We ran AM05 on ferroelectric Sn₂P₂S₆ and found that its a-axis lattice constant is 6.548 Å, its b is 7.572 Å, its c lattice constant is 11.554 Å and its β angle is 124.01 degrees. When Sn2P2S6 (Pc) is measured, a = 6.523 Å (293 K, X-ray powder diffraction, on the paper's own axes).

When layered Cs₃Sb₂I₉ is calculated with r²SCAN-L, the enthalpy of formation is -0.99 eV atom⁻¹.

We ran vdW-DF2 on hcp Dy and found that its a-axis lattice constant is 3.661 Å and its c lattice constant is 5.714 Å. Measurements on it find a = 3.591, c = 5.65 Å (hcp (α), 297 K).

When schafarzikite (FeSb₂O₄) is calculated with PBE+D3 (remark: D3 may have made this false), the atomic volume is 15.9 Å³ per atom. Measurements on it find a volume of 15.60 Å³/atom (diffraction).

When cubic GeTe is calculated with r²SCAN0, the theoretical VBM–CBM gap is 0.79 eV. Experimentally, GeTe (amorphous) has an optical gap of 0.7 eV (298 K, Tauc extrapolation, optical absorption).

When rock-salt TiN is calculated with BLYP, the enthalpy of formation is -1.65 eV atom⁻¹. Measurements on it find a formation enthalpy of -338 kJ/mol (cubic, 298 K).

When B27-TiB is calculated with r²SCAN, the atomic volume is 10.7 Å³ per atom. In the lab, it shows a volume of 10.67 Å³/atom (diffraction).

We ran SCAN on Cs2NaBiCl6 [Fm-3m] and found that its atomic volume is 31.7 Å³ per atom. When Cs2NaBiCl6 (Fm-3m) is measured, the volume is 31.87 Å³/atom (298 K, diffraction).

When orthorhombic BaBr₂ [No. 62] is calculated with SCAN, the atomic volume is 34.3 Å³ per atom. As measured, BaBr2 (Pnma) has a volume of 33.90 Å³/atom (diffraction).

We ran r²SCAN+rVV10 on cubic V₃Si and found that its orientation-averaged shear modulus G is 88.3 GPa, its E_iso is 232 GPa, its orientation-averaged Poisson's ratio is 0.315, its elastic modulus C11 is 344 GPa, its elastic modulus C12 is 143 GPa and its elastic modulus C13 is 143 GPa. Experiment gives it a Young's modulus of 213 GPa (ultrasonic), a Poisson's ratio of 0.298, a C11 of 233.6 GPa (A15, single crystal, 77 K) and a C12 of 151 GPa (A15, single crystal, 77 K).

When AuI [No. 138] is calculated with revPBE (remark: it relaxed far from the starting structure), the atomic volume is 63.6 Å³ per atom. In the lab, it shows a volume of 32.48 Å³/atom (diffraction).

We ran r²SCANh on Be₃Mn₄Si₃O₁₂S [No. 218] and found that its theoretical direct gap Eg^dir is 4.46 eV.

We ran DFT-LDA on ScAlO₃ perovskite and found that its atomic volume is 9.0 Å³ per atom. In the lab, it shows a volume of 9.30 Å³/atom (293 K, diffraction).

When layered perovskite Sr₂RuO₄ [No. 139] is calculated with r²SCAN+D3, the elastic modulus C33 is 261 GPa, the elastic modulus C44 is 65.1 GPa and the elastic modulus C66 is 59.6 GPa. In experiments on it, the C33 is 257.2 GPa (tetragonal layered perovskite, single crystal, 4 K, resonant ultrasound spectroscopy), the C44 is 69.5 GPa (tetragonal layered perovskite, single crystal, 4 K, resonant ultrasound spectroscopy) and the C66 is 61.2 GPa (300 K, resonant ultrasound spectroscopy).

When T′-Nd₂CuO₄ [No. 139] is calculated with revTPSS, the a-axis lattice constant is 3.946 Å and the c lattice constant is 12.219 Å. Experimentally, Nd2CuO4 (I4/mmm) has a = 3.939 Å (Nd2CuO4 type).

When β-CdTeO₃ is calculated with HSE, the a-axis lattice constant is 7.590 Å, the b is 14.462 Å and the c lattice constant is 11.187 Å. In the lab, it shows a = 7.458, b = 14.522, c = 11.046 Å (293 K, diffraction, on the paper's own axes).

We ran HSE on rhombohedral AgTaO₃ [No. 161] and found that its enthalpy of formation is -2.09 eV atom⁻¹.

We ran rVV10 on calcite-type NiCO₃ and found that its enthalpy of formation is -1.26 eV atom⁻¹. Experiment gives it a formation enthalpy of -664 kJ/mol (298 K).

When argyrodite-type Ag₇AsS₆ is calculated with r²SCANh, the atomic volume is 20.8 Å³ per atom. Experiment gives it a volume of 20.52 Å³/atom (diffraction).

When mullite-type PbAlO(BO₃) is calculated with BEEF-vdW, the elastic modulus C33 is 132 GPa, the elastic modulus C44 is 78.9 GPa and the elastic modulus C66 is 49.8 GPa.

We ran r²SCAN on BaPd(IO₃)₄ [No. 1] and found that its enthalpy of formation is -0.76 eV atom⁻¹.

When orthorhombic perovskite TbScO₃ (at the r2SCAN geometry) is calculated with G₀W₀@HSE06 (remark: 4f levels left out), the theoretical VBM–CBM gap is 7.61 eV. When TbScO3 (Pnma) is measured, the band gap is 5.61 eV (film, ellipsometry).

When Sr3Cu2Sc2O5S2 [I4/mmm] is calculated with HSE, the theoretical VBM–CBM gap is 3.05 eV. Experimentally, it has a band gap of 3.14 eV (undoped).

We ran HSE on Th₇Rh₃ [No. 186] and found that its enthalpy of formation is -0.70 eV atom⁻¹. In experiments on it, the formation enthalpy is -757.3 kJ/mol (hexagonal, 298 K).